DFT results

Calculations on Mg2SrAs2 (space group P-3m1) with MACE-MPA-0+D3(BJ) (machine-learned potential) yield an atomic volume of 24.4 Å3/atom.
With DFT-PBEsol, we obtain for SnCdO3 (space group R32) (+0.8% biaxial strain in the (11-20) plane) an E_strained − E_unstrained of 0.883 meV/atom and an average of the two in-plane principal stresses (tension taken as positive) of 1.505 GPa.
Calculations on SnPbF2Br2 (space group P4mm) (on the lattice of PbSnF2Cl2) with HSE06@PBE yield a computed min. direct gap of 3.002 eV.
Calculations on Hf3GeO8 (space group Cmmm) (at 6 GPa) with DFT (r2SCAN) yield a conduction-band effective mass of 0.75 m₀.
With DFT-PBEsol, we obtain for TiVGe2 (space group Pmm2) (+2.25% shear strain between [001] and [010]) a DOS within ~0.2 eV of EF of 0.671 states/eV per atom and a mean carrier speed at the Fermi energy of 3.895 10⁵ m/s.
Calculations on SnRu4VNb8 (space group I4/mcm) with DFT-PBE yield a maximum local spin moment of 0.000 Bohr magnetons.
Calculations on InPt5P (space group P4/mmm) with DFT-PBE yield a DOS within ~0.2 eV of EF of 0.194 states/eV per atom.
When unstrained GaSb (zinc blende, F-43m) is measured, the highest zone-centre phonon is 225.6 cm⁻¹ (Raman scattering). With rev-vdW-DF2, we obtain for zinc-blende GaSb (space group F-43m) (-3% uniaxial strain along [111]) (remark: without LO-TO splitting) a top zone-centre optical mode of 217 cm^-1.